DFT results

At the LDA+U level, CdZnSe2 (space group P6_3mc) shows a calculated minimum direct energy gap of 0.506 eV. As measured, CdZnSe2 (alloy, F-43m) has a band gap of 2.1 eV (experimental value quoted from Adachi's 2009 compilation).
At the DFT (r2SCAN) level, NiMn (space group P4/mmm) shows a cell volume per atom of 12.0 Å³ per atom. In the lab, NiMn (P4/mmm) shows a volume of 11.89 Å³/atom (diffraction).
According to DFT-PBEsol, LiAu2 (space group P-3m1) (remark: without LO-TO splitting) has a highest optical phonon frequency at Γ of 411 cm-1.
At the DFT-PBE level, Ta2Nb5C7 (space group C2/m) (C2/m order with 48% unlike pairs) shows a formation energy of -0.64 eV atom⁻¹.
At the DFT (r2SCAN) level, Y2GaN3 (space group I4/mmm) shows a reciprocal of the direction-averaged inverse hole effective mass of 0.398 m_e, an isotropic shear modulus μ (Hill approximation) of 109.6 GPa, a VRH Young's modulus of 268.3 GPa, a C11 of 308.4 GPa and a C12 of 52.05 GPa.
According to DFT-PBEsol, Al3GaBi4 (space group P-43m) has a lattice parameter along the a axis of 6.351 Å, a theoretical density of 6.396 g/cm3 and an average nearest-neighbour interatomic distance of 2.749 Å.
According to MACE-MPA-0 (machine-learned potential), Fe5Co3B4 (space group Cm) has a softest optical mode frequency at q = 0 (negative if unstable) of 137.8 cm-1.
At the SevenNet-0 (machine-learned potential) level, Sc2PCl (space group Fmmm) (remark: doubtful: it relaxed to a cell whose proportions differ from the given one's by over 8%) shows a formation energy of -1.22 eV atom⁻¹.